First-principles data

[GGA-PBEsol] cubic ordered Si₀.₅Sn₀.₅ (space group Fm-3m): calculated energy gap = 0.00 eV
[GGA-PBEsol] tetragonal ordered HgSe₀.₅Te₀.₅ (space group I-42m): enthalpy of formation = -0.15 eV atom⁻¹
[EAM (force field)] tetragonal PdTa₄ (space group I4/m), under an applied pressure of 10 GPa: V/N = 17.0 Å3/atom
[HSE06+D3] monoclinic ZrTeSe₄ (space group C2/m), (100) biaxial strain, ε∥ = +3%, ε⊥ = 0: mean nearest-neighbor separation = 2.733 Å, minimum first-shell distance around Te = 2.785 Å, maximum first-shell Te–neighbour separation r_max = 2.793 Å
[MACE-MPA-0 (machine-learned potential)] orthorhombic MnCo (space group Pnma): compression modulus = 133 GPa
[r2SCAN meta-GGA] monoclinic BiBaO₃ (space group C2/m), under +5.4% shear between [010] and [100]: calculated energy gap = 0.32 eV
[r2SCAN meta-GGA] rhombohedral Ru₂MnMg (space group R-3m): enthalpy of formation = 0.06 eV atom⁻¹
[GGA-PBEsol] SrSbVO5 (space group P-1): orientationally averaged effective hole mass (harmonic average) = 1.618 m0
[r2SCAN+SOC] tetragonal Pt₂Ag₅ (space group I4/mmm): enthalpy of formation = 0.00 eV atom⁻¹
[OFR2] TiPdGe (space group Pnma), at 5 GPa: electronic DOS in a window of about ±0.4 eV centered on the Fermi energy = 0.417 states/eV per atom
[SevenNet-0 (machine-learned potential)] Sc3TaCo4 (space group P4/mmm): enthalpy of formation = -0.39 eV atom⁻¹
[MACE-MPA-0 (machine-learned potential)] Lu2HfN2S2 (space group I4/mmm): c11 = 281.3 GPa, c12 = 85.56 GPa, c13 = 52.95 GPa, c33 = 278.8 GPa, c44 = -127.0 GPa
[GGA-PBEsol] CsMnSb (space group P4/nmm): enthalpy of formation = -0.16 eV atom⁻¹
[GGA-PBEsol] hexagonal Fe₆HfGe₆ (space group P6/mmm), (10-10) in-plane biaxial strain of -1.6%: electronic DOS in a window of about ±0.4 eV centered on the Fermi energy = 0.956 states/eV per atom, spin polarisation near the Fermi level = -42.03 %, max. atomic spin moment ms = 1.309 Bohr magnetons, mean in-plane stress (negative in compression) = -5.742 GPa; vs experimental value: unstrained Fe6HfGe6 (P6/mmm): ordered moment 1.9 μB (for Fe, powder neutron diffraction at low temperature)
[r2SCAN meta-GGA] tetragonal ordered W₁.₅Mo₁.₅Ni (space group P4mm), under +4.5% shear between [001] and [110]: mean nearest-neighbor separation = 2.676 Å, minimum first-shell distance around Ni = 2.673 Å, maximum first-shell Ni–neighbour separation r_max = 2.791 Å
[r2SCAN meta-GGA] orthorhombic CoVGe (space group Pnma), (001) in-plane biaxial strain of -1.6%: mean in-plane stress (negative in compression) = -5.544 GPa